Simulation summary

crystal; space group; case; method; remark; result; measured
Pb4S3Se; R-3m; neutral Se-on-S antisite (site 2 of 2), 32-atom cell; r²SCAN; -; "average outward relaxation of the first-neighbor shell around the defect 0.049 Å; maximum host-atom displacement 0.050 Å"; -
Au₂RhSc; I-4m2; copper dopant on a gold site (CuAu) (site 2 of 2), 1 of 16 replaced; rev-vdW-DF2; doubtful: it includes the strain energy of another functional's geometry; substitution energy E_sub 0.55 eV; -
Rh₄Fe; I4/mmm; neutral nitrogen interstitial (Nᵢ), 25-atom host supercell, Rh-rich regime; r²SCAN; not the ground state; formation enthalpy 0.79 eV; -
Cu₄BaAs₂; R-3m; -; r²SCAN; -; "unit-cell parameter a 4.188 Å; unit-cell edge length c 24.71 Å"; a = 4.234, c = 24.475 Å (diffraction)
BaW4O12; Im-3m; N substituting for O, 1 in 24; GGA-PBEsol; doubtful; substitution energy E_sub 3.57 eV; -
Zr₃ScO; Pm-3m; -; GGA-PBEsol; -; "VRH Poisson's ratio 0.281; isotropic aggregate VP 5.873 km/s; transverse wave speed cT in a polycrystalline solid 3.239 km/s; Debye temperature ΘD from the average sound velocity 408.5 K"; -
Mo2SSe2Te; P-6m2; neutral Mo vacancy (next to 3 Se and 3 Te), 36-atom cell, from the pure elements; rVV10; -; formation enthalpy 3.31 eV; -
InPd₅AgSb; I4mm; -; GGA-PBEsol; -; formation enthalpy -0.30 eV per atom; -
Cd7Se6Te; I-4m2; -; HSE; -; "calculated maximum gap around the Fermi energy 1.272 eV; calculated energy gap between occupied and unoccupied states 1.272 eV"; -
Al₂AgCuCo; Cmcm; -; WC; -; calculated Eg 0.00 eV; -
PtRhScY(110) surface; P4mm; film 9.4 angstroms in thickness; r²SCAN; doubtful; average DOS within approximately ±0.2 eV of the Fermi level 0.554 states/eV per atom; -
AgCu2AuSn2; C2/c; Hg substituting for Ag, 1 in 6; r²SCAN; -; average DOS within approximately ±0.4 eV of the Fermi level 0.317 states/eV per atom; -
WTa₆C₇; C2/m; -; GGA-PBEsol; without LO-TO splitting; highest-frequency Γ mode without LO–TO splitting 664 cm-1; -
Zn₂IrTi(110) surface; F-43m; film 10.8 angstroms in thickness; optB88-vdW; doubtful: the cell's symmetry or starting geometry may have kept it from a lower structure; average DOS within approximately ±0.2 eV of the Fermi level 0.757 states/eV per atom; -
BiRhCa; Pnma; -; GGA-PBEsol; without LO-TO splitting; highest-frequency Γ mode without LO–TO splitting 193 cm-1; -
W; -; -; PET-MAD-S 1.6 (machine-learned potential); -; "isotropic aggregate VP 4.578 km/s; transverse wave speed cT in a polycrystalline solid 2.562 km/s; Debye temperature ΘD from the average sound velocity 337.4 K"; longitudinal speed of sound 5.41 km/s (bulk (plate) velocity, drawn), transverse speed of sound 2887 m/s (293 K), Debye temperature 315 K (average value)
Y2ZrIr3; P63/mmc; (10-10) surface, 9.8 Å film; GGA-PBEsol; -; calculated Eg 0.00 eV; -
AuSnSb2; I-42d; (110) surface, 4.5 Å film; r²SCAN; -; specific surface energy 0.46 J/m^2; -
BiCuPd₆; P4/mmm; lead dopant on a bismuth site (PbBi), 1 of 4 replaced; GGA-PBEsol; -; average DOS within approximately ±0.4 eV of the Fermi level 0.925 states/eV per atom; -
chalcopyrite CuBSe₂; -; palladium dopant on a copper site (PdCu), doped with 6.25% palladium; r2SCAN+D3(BJ); -; "total spin moment ms of the cell 1 μ_B; maximum local spin moment 0.411 μ_B"; -
AlNi₂V; Fm-3m; iron dopant on a nickel site (Fe_Ni), 1 of 16 replaced; SevenNet-l3i5 (machine-learned potential); -; substitution energy E_sub -0.09 eV; -
Ni₂Ti₆N; C2/m; -; GGA-PBEsol; -; Debye temperature ΘD from the average sound velocity 455.8 K; -
Hf2TaSn2Se10; C2/m; sheet, 1 layer; r2SCAN+D3(BJ); -; "⟨dNN⟩ 2.637 Å; separation of the outermost nuclei along the surface normal 3.216 Å; unit-cell parameter a 3.725 Å; b 33.28 Å"; -
ZnCu₂La₃(110) surface; P4/mmm; film 7.7 angstroms in thickness; r²SCAN; -; specific surface energy 0.87 J/m^2; -
FeB-type TiSi; Pnma; -; HSE; -; calculated Eg 0.00 eV; band gap 0 eV (metallic, no gap)
SrCoGe2; R-3m; (11-20) surface, 8.0 Å film; HSE; -; calculated Eg 0.00 eV; -
In₂ZnTi; P4/mmm; gallium dopant on a zinc site (GaZn), 1 of 8 replaced; HSE; -; substitution energy E_sub 0.18 eV; -
ordered Mg₀.₂₅Hg₀.₂₅Zn₀.₅Te; I-4; gallium dopant on a zinc site (GaZn) (site 1 of 2), 1 of 8 replaced; SOGGA11; doubtful; substitution energy E_sub 1.06 eV; -
CuAuPt₄(110) surface; P4/mmm; film 7.8 angstroms in thickness; r2SCAN+SOC; -; specific surface energy 1.87 J/m^2; -
MnSc₂Mg₂S₆(110) surface; C2/m; film 5.2 angstroms in thickness; HSE; -; "⟨dNN⟩ 2.431 Å; geometric slab thickness excluding atomic radii 4.705 Å; shortest nearest-neighbor distance 2.366 Å"; -
ordered Cd₀.₈Hg₀.₂S₀.₆Te₀.₄; Cm; arsenic dopant on a tellurium site (AsTe) (next to 2 Cd and 2 Hg), 1 of 6 replaced; r²SCAN; -; "unit-cell parameter a 14.42 Å; b 4.242 Å; unit-cell edge length c 10.65 Å; avg. dopant–NN distance (4 neighbors) 2.592 Å; relative change in volume per atom -1.643 %"; -
MgRb₃H₅; I4/mcm; antimony dopant on a magnesium site (SbMg), 1 of 4 replaced; r2SCAN+D3(BJ); -; substitution energy E_sub 2.71 eV; -